Crystal & Symmetry & System & measured & Method & Remark & Computed band-gap energy [eV] \\
\hline
MgCdZn₂O₄ & I4̄m2 & (001) biaxial strain, ε_∥ = +3%, ε_⊥ = 0 & - & M06-2X & - & 5.49 \\
CaSnAs₂O₈ & C2/m & same cell size and shape as CaSnP₂O₈ & - & PBEsol+D3(BJ) & - & 2.88 \\
zirconium disulfide (ZrS₂) & P6₃mc & - & ZrS2 (P-3m1): band gap 1.82 eV & HISS & - & 2.28 \\
CsNa4H5 & C2/m & - & - & WC & - & 2.53 \\
Sr₂PtO₄ & Cmmm & same cell size and shape as Ca₂PtO₄ & - & HSE & - & 2.52 \\
SnSb₃ & Pmm2 & - & - & HSE & - & 0.00 \\
WAl₃ & Pm3̄m & same cell size and shape as TiAl₃ & - & HISS+SOC & - & 0.00 \\
tin (Sn) & P6̄2m & - & Sn (α (gray tin), Fd-3m): band gap 0.0 eV (zero-gap) & HISS & - & 0.00 \\
CsRbLi2TiSe4 & P2 & - & - & N12-SX & - & 2.95 \\
Hf₂ZrRh & P4/mmm & [110] axis strained by +1.6%, remaining dimensions unchanged & - & rVV10 & - & 0.00 \\
Fr₂AsIBr₄ & I4mm & same cell size and shape as Fr₂PIBr₄ & - & HSE & - & 3.31 \\
LiAuAt₂ & P3m1 & - & - & HSE & - & 0.80 \\
hexagonal zinc telluride & P6₃mc & (0001) biaxial strain, ε_∥ = +2.4%, ε_⊥ = 0 & ZnTe (P63mc): band gap 2.3 eV (nanostructure, micro-photoluminescence of single nanowires at room temperature) & r2SCAN0 & - & 3.01 \\
Sn₂Si₂Ge₃C & Cmm2 & - & - & HSE12s & - & 0.00 \\
MoCo₂ & Cmcm & - & - & HSE & - & 0.00 \\
Cd₂SnS₃ & Immm & - & - & HSE & doubtful & 0.29 \\
platinum(II) sulfide (PtS) & P4₂/m & -1.5% isotropic strain within the (001) plane & PtS (tetragonal, B17, P42/mmc): band gap 0.64 eV (polycrystal, thermal gap, p-type) & HSE & - & 1.22 \\
Ba2MgCd3Ge4 & C222 & - & - & PBEsol+D3(BJ) & - & 0.00 \\
Sr₂TiNbO₆ & I4/m & - & - & HSEsol & - & 0.00 \\
KAgF₂ & P6₃/mmc & -1.5% isotropic strain within the (112̄0) plane & - & DD-PBE0 & - & 5.88 \\
Ba₃AsCl₃ & Pm3̄m & - & - & HSEsol & - & 1.57 \\
CsKBi2O4 & C2 & - & - & HSE & - & 3.19 \\
YLu₃S₈ & P1 & - & - & vdW-DF2 & - & 2.06 \\
Hg₄S₃Se & Cm & - & - & HSE & - & 0.15 \\
Cd4Cu & I4/mmm & on the lattice of Au4Cu & - & HSE & - & 0.00 \\
LaY3 & P-6m2 & - & - & r2SCAN+SOC & - & 0.00 \\
Ge₂SSe₂Te & P3m1 & same cell size and shape as Zr₂SSe₂Te & - & HSE & - & 0.00 \\
TaCuGe & P63/mmc & - & - & GGA-PBEsol & - & 0.00 \\
WMoSn & I4/mmm & - & - & HSE12s & - & 0.00 \\
ZrHfTiO & Immm & - & - & HSE & - & 0.00 \\
BaSrBiTaO6 & Cm & - & - & HSE & - & 3.59 \\
Mn₂FePd & Pmm2 & 4 GPa & - & WC & - & 0.00 \\